Calculated properties

crystal; symmetry; system; theory; remark; result; measured
rock-salt tin monotelluride; Fm3̄m; -; vdW-DF3-opt2; -; "rigidity modulus μ of the isotropic aggregate 29.1 GPa; Young's modulus (isotropic average) 71.4 GPa; isotropic transverse contraction ratio 0.227; elastic stiffness coefficient c11 128 GPa; elastic stiffness coefficient c12 1.5 GPa; elastic stiffness coefficient c13 1.5 GPa"; shear modulus 20.8 GPa (isotropic average of measured elastic constants), Young's modulus 51.2 GPa (ultrasonic pulse echo), Poisson's ratio 0.267 (isotropic average of measured elastic constants), C11 112.5 GPa (298 K), C12 2.1 GPa (298 K)
Gd2CuO4; I4/mmm; -; PBE+D3; -; atomic volume 12.7 Å³ per atom; volume 12.85 Å³/atom (diffraction)
orthoferrite samarium ferrite; -; -; LAK; "in its own antiferromagnetic order; 4f moments left out"; magnetization M 0.00 μ_B/atom; saturation moment per atom 0.0082 μB (orthoferrite, in a saturating field, weak ferromagnetic moment of canted antiferromagnet)
orthorhombic iridium disulphide; Pnma; on the r2SCAN structure; CAM-B3LYP; -; calculated electronic band gap 3.72 eV; optical gap 0.9 eV (300 K, direct)
ilmenite iron titanium trioxide; R3̄; -; HSEsol; -; atomic volume 10.2 Å³ per atom; volume 10.53 Å³/atom (diffraction)
orthorhombic NaSc(SeO₃)₂; Pnma; -; r2SCAN; -; "lattice parameter a 12.783 angstrom; unit cell dimension b 5.496 angstrom; c lattice constant 8.152 angstrom"; a = 12.807, b = 5.465, c = 8.141 Å (298 K, diffraction, on the paper's own axes)
CaGa2O4; Pna21; -; revPBE+D3; -; clamped-ion dielectric permittivity ε(∞) 3.53; -
gadolinium orthoaluminate perovskite; Pnma; -; HSEsol; -; calculated electronic band gap 6.87 eV; optical gap 7.08 eV (host exciton energy)
2H-tungsten(IV) selenide; -; -; r2SCAN; -; atomic volume 21.8 Å³ per atom; volume 20.26 Å³/atom (diffraction)
hexagonal thorium disilicide; P6/mmm; -; rev-vdW-DF2; -; enthalpy of formation -0.61 eV per atom; formation enthalpy -174.1 kJ/mol (hexagonal, 298 K)
NaCl-type samarium(II) telluride; -; 4f electrons in the valence; PBE; -; atomic volume 34.3 Å³ per atom; -
C15 ZrCr₂; -; -; vdW-DF3-opt2; -; B0 189 GPa; bulk modulus 162 GPa (C15)
rock-salt sodium fluoride; Fm3̄m; -; revTPSS; -; "rigidity modulus μ of the isotropic aggregate 31.2 GPa; Young's modulus (isotropic average) 75.7 GPa; isotropic transverse contraction ratio 0.213; elastic stiffness coefficient c11 92.6 GPa; elastic stiffness coefficient c12 19.6 GPa; elastic stiffness coefficient c13 19.6 GPa"; shear modulus 30.7 GPa, Young's modulus 76 GPa, Poisson's ratio 0.24 (cubic, 293 K, polycrystal average from single-crystal data), C11 94.5 GPa, C12 24.4 GPa (rock-salt)
rhombohedral LuCo₃; R3̄m; -; MACE-MPA-0 (a learned potential that was trained on PBE), at its own relaxed structure and not DFT's; -; enthalpy of formation -0.24 eV per atom; -
sanmartinite (zinc tungsten oxide); -; -; r²SCANh; the highest of several in any direction; νLO(Γ) 919 cm^-1; -
α-BIBO; C2; -; r²SCAN0; -; "rigidity modulus μ of the isotropic aggregate 34.3 GPa; Young's modulus (isotropic average) 85.3 GPa; isotropic transverse contraction ratio 0.244; elastic stiffness coefficient c11 225 GPa; elastic stiffness coefficient c12 70.4 GPa; elastic stiffness coefficient c13 67.8 GPa"; -
CeOs4P12; Im-3; -; optB86b-vdW; -; "elastic stiffness coefficient c33 348 GPa; elastic stiffness coefficient c44 118 GPa; elastic stiffness coefficient c66 118 GPa"; -
Cs2CdGe3S8; P212121; on the r2SCAN+rVV10 structure; DD-RSH-CAM with r²SCAN's spin-orbit coupling; -; calculated electronic band gap 4.39 eV; band gap 3.38 eV (orthorhombic)
rock-salt lithium chloride; Fm3̄m; on the r2SCAN structure; G₀W₀@PBE; -; calculated Eg^dir 9.11 eV; band gap 9.4 eV (rock salt, mostly low-temperature values)
rutile-type ruthenium oxide; -; -; PBE0; the highest polar mode's; zone-centre transverse optical phonon frequency 641 cm^-1; -
orthorhombic CsErZnSe₃; Cmcm; -; SCAN; -; enthalpy of formation -1.59 eV per atom; -
distorted inverse spinel lithium copper vanadate; -; on the r2SCAN+D3 structure; HSE06; on the structure from r²SCAN+D3, of the electrons alone, at long wavelengths; "n 2.07; optical birefringence 0.209"; -
orthorhombic RbCuZrSe₃; Cmcm; -; revTPSS; -; "lattice parameter a 3.881 angstrom; unit cell dimension b 15.474 angstrom; c lattice constant 10.121 angstrom"; a = 3.895 Å (single crystal, 293 K, single-crystal X-ray diffraction, on the paper's own axes)
orthorhombic antimony selenide iodide; Pnma; -; B3LYP; "it relaxed far from the starting structure; the highest polar mode's"; zone-centre transverse optical phonon frequency 228 cm^-1; -